| compound | symmetry | system | theory | remark | result | measured |
|---|---|---|---|---|---|---|
| trigonal InBAs2 | #156 | - | PET-OMat-S (machine-learned potential) | - | ΔH_f 0.25 eV/atom | - |
| orthorhombic AuS2Cl | #20 | - | r2SCAN+D3(BJ) | - | V/N 24.2 Å^3/atom | - |
| tetragonal GaAlSe2 (gallium aluminum selenide) | #140 | - | DFT-HSE06 | - | ΔH_f -0.71 eV/atom | - |
| Zn6SSeTe4 | Cm | - | DFT-PBEsol | - | V/N 26.1 Å^3/atom | - |
| orthorhombic intermetallic TaAu5 | #65 | - | MACE-MPA-0 (machine-learned potential) | doubtful: it relaxed to a cell whose proportions differ from the given one's by over 8%; without LO-TO splitting | maximum zone-center phonon frequency (no LO-TO splitting) 129 cm-1 | - |
| monoclinic AuPb4P2 (gold lead phosphide) | #12 | - | DFT-HSE06 | - | ΔH_f 0.12 eV/atom | - |
| tetragonal SmAg2Ge2 (samarium silver germanide) | #139 | - | r2SCAN-L | - | net magnetization 1.13 μB/atom | - |
| rhombohedral CaPdInGe (calcium palladium indium germanide) | #160 | - | vdW-DF2 | - | near-Fermi-level density of states (DOS, window half-width ≈ 0.2 eV) 0.486 states/eV per atom; Fermi velocity averaged over the Fermi surface 5.729 10⁵ m/s | - |
| ScRuZn5 | P4/mmm | -1.2% biaxial strain in the (001) plane | DFT-r2SCAN | - | near-Fermi-level density of states (DOS, window half-width ≈ 0.2 eV) 0.552 states/eV per atom; energy relative to the unstrained structure 1.353 meV/atom; average in-plane stress (σ_xx + σ_yy)/2 (tensile > 0) -0.997 GPa | - |
| orthorhombic In5GaP4Sb2 | #25 | (010) biaxial strain, ε = -1.6% | DFT-r2SCAN | - | cell parameter a 4.322 Å; b-axis length 4.207 Å; lattice constant c 17.85 Å; crystal density 5.175 g/cm^3; nearest-neighbor distance averaged over all atoms 2.573 Å; shortest P–neighbor distance in the first coordination shell 2.426 Å | - |
| orthorhombic Ta2CoIrGe2 (tantalum cobalt iridium germanide) | #26 | - | DFT-PBEsol | doubtful: the average over energy may be far from the value at the Fermi level itself, and can even change the other way | near-Fermi-level density of states (DOS, window half-width ≈ 0.4 eV) 0.449 states/eV per atom | - |
| cubic intermetallic Ir7Ag | #225 | - | DFT-HSE06 | - | ΔH_f 0.26 eV/atom | - |
| Mn2B | I4/mcm | - | DFT (LDA) | - | V/N 8.3 Å^3/atom | volume = 9.29 Å³/atom (diffraction) |
| beta-BaHfP2O8 | - | - | DFT-PBEsol | - | lowest optical phonon frequency at Γ (imaginary shown as negative) -49.70 cm-1; energy at which optical absorption first reaches 10 per micrometre 5.375 eV; optical reflectance for 589 nm light 8.400 %; index of refraction n for 589 nm light 1.816; extinction coefficient κ (λ = 589 nm) 0.000; index of refraction n for 193 nm light 1.829 | - |
| monoclinic HfNbGaC (hafnium niobium gallium carbide) | #6 | - | DFT-r2SCAN | - | crystal density 9.650 g/cm^3; nearest-neighbor distance averaged over all atoms 2.365 Å; cell parameter a 5.510 Å; b-axis length 3.181 Å; lattice constant c 7.178 Å; conventional unit-cell parameter β 105.0 deg | - |
| ZrPdSi3 | P2/m | - | DFT-r2SCAN | - | average Pd-site bond length (5 nearest neighbors) 2.373 Å | - |
| hexagonal TiCoGe (titanium cobalt germanide) | #189 | - | DFT-PBEsol | - | net magnetization 0.04 μB/atom | - |
| tetragonal intermetallic Ta2Re | #139 | - | DFT (LDA) | - | elastic modulus C13 193.2 GPa; elastic modulus C33 436.5 GPa; elastic modulus C44 135.9 GPa; Poisson's ratio ν_H in the Hill approximation 0.296; polycrystalline longitudinal elastic wave velocity v_l 4.974 km s⁻¹; polycrystalline transverse sound velocity 2.676 km s⁻¹ | - |
| CsRbNbCl4Br2 | I-4m2 | +3% uniaxial strain along [001] | SevenNet-l3i5 (machine-learned potential) | - | energy relative to the unstrained structure 0.664 meV/atom; stress along the uniaxial loading direction (positive for tension) 0.212 GPa | - |
| trigonal intermetallic Cu2Ga2Sn | #164 | - | HSE12 | - | lowest optical phonon frequency at Γ (imaginary shown as negative) 58.99 cm-1 | - |
| tetragonal intermetallic RuCuAl4 | #123 | - | DFT (LDA) | - | V/N 15.8 Å^3/atom | - |
| monoclinic Mg2AgGaSeS3 | #8 | - | SevenNet-0 (machine-learned potential) | - | bulk elastic modulus 51 GPa | - |
| cubic SbSe2 | #205 | - | r2SCAN+D3(BJ) | - | theoretical bandgap energy 0.00 eV | - |
| trigonal Ge2Ga2S5 | #164 | biaxially strained by -3.6% in the (0001) plane, cell otherwise fixed | DFT (LDA) | - | near-Fermi-level density of states (DOS, window half-width ≈ 0.2 eV) 0.182 states/eV per atom; energy relative to the unstrained structure 29.77 meV/atom; average in-plane stress (σ_xx + σ_yy)/2 (tensile > 0) -7.355 GPa | - |
| WMo4Ni | P3m1 | - | SevenNet-0 (machine-learned potential) | - | V/N 15.1 Å^3/atom | - |
| tetragonal intermetallic Nb2FeIr | #123 | - | DFT (LDA) | doubtful | net magnetization 0.23 μB/atom | - |
| triclinic C4H5N3O2 | #1 | - | HSE06+D3 | doubtful | effective mass of electrons 2.66 mₑ | - |
| monoclinic Cu2HgSnSeTe3 | #8 | - | DFT-PBEsol | - | ΔH_f -0.16 eV/atom | - |
| tetragonal intermetallic Mn2Ni2PdCu | #139 | I4/mmm-ordered, unlike-pair fraction 67% | v2-sregTM | - | net magnetization 1.53 μB/atom | - |
| YVNO | P4/mmm | - | PET-OMat-S (machine-learned potential) | - | Hill shear modulus 95.32 GPa; E_VRH 239.1 GPa; highest Gamma-point phonon wavenumber of the calculated cell 514.4 cm-1; Poisson's ratio ν_H in the Hill approximation 0.254; polycrystalline longitudinal elastic wave velocity v_l 7.273 km s⁻¹; polycrystalline transverse sound velocity 4.175 km s⁻¹ | - |
| MgCrRh4Ga2 | P4/mmm | - | DFT-HSE06 | - | net magnetization 0.00 μB/atom | - |
| cubic CsRbCdNiF6 | #216 | ferromagnetic | DFT-HSE06 | - | theoretical bandgap energy 5.49 eV | - |